crystal	symmetry	case	theory	remark	result	experiment
rock-salt SnSe	Fm-3m	(001) surface, 17.8 Å film	DFT-HSE06	-	electron affinity 3.75 eV	SnSe (orthorhombic (GeS-type, Pnma)): electron affinity = 4.03 eV ((100) face, photoemission plus optical absorption)
SbPO4(010) surface	No. 11	10.9 Å thin film	DFT-r2SCAN	-	electron affinity 3.09 eV	-
ordered Cs0.5K0.5F	No. 123	-	rSCAN	doubtful	hole mass (harmonic mean over directions) 1.561 m_e	-
W3MoSe5Te3	No. 156	neutral vacancy on the W sublattice (next to 6 Te), 36-atom host supercell	rev-vdW-DF2	-	computed gap between filled and empty levels 0.000 eV	-
Al3BAs4	No. 160	-	PBE0@PBE	-	computed widest gap near the Fermi level 1.814 eV; computed gap between filled and empty levels 1.814 eV	-
Mg2TiGeO6	No. 146	-	SevenNet-l3i5+D3(BJ) (machine-learned potential)	-	volume 10.1 Å³ per atom	-
Ga2ScAlP4	No. 24	-	DFT-PBEsol	-	mean distance from Sc to its 4 nearest neighbours 2.521 Å	-
MnVBi2	P-3m1	(11-20) surface, 6.3 Å film	DFT-PBE	-	magnetic moment 1.43 μB per atom	-
scacchite (MnCl2)	-	2D form, number of layers: 3	DFT (LDA)	not the ground state	magnetic moment 1.67 μB per atom	-
Ru3Ga4	P-1	neutral Ga vacancy (6-fold site), 35-atom cell	DFT-PBEsol	-	mean outward shift of the defect site's first shell of neighbours -0.077 Å; largest shift of a host atom 0.285 Å	-
CsAg3S2(100) surface	No. 12	7.3 Å thin film	DFT-PBEsol	-	ionization energy 4.11 eV	-
WMoSe3Te	P3m1	-	PBE+D3(BJ)	-	lattice constant a 3.332 Å; lattice constant c 25.99 Å	-
WGe2(100) surface	No. 139	10.0 Å thin film	PET-OMAD-S (machine-learned potential)	-	surface energy 2.13 J/m²	-
Na3LiI4	R-3m	-	PET-OMat-S (machine-learned potential)	-	formation energy -1.35 eV per atom	-
Sc2O3	R-3c	-	DFT-r2SCAN	-	volume 11.7 Å³ per atom	Sc2O3 (Ia-3): volume = 11.96 Å³/atom (diffraction)
zinc-blende GaN	F-43m	(110) surface, 6.4 Å film	DFT-PBEsol	-	electron affinity 4.21 eV	GaN (P63mc): electron affinity = 4.1 eV (n-type)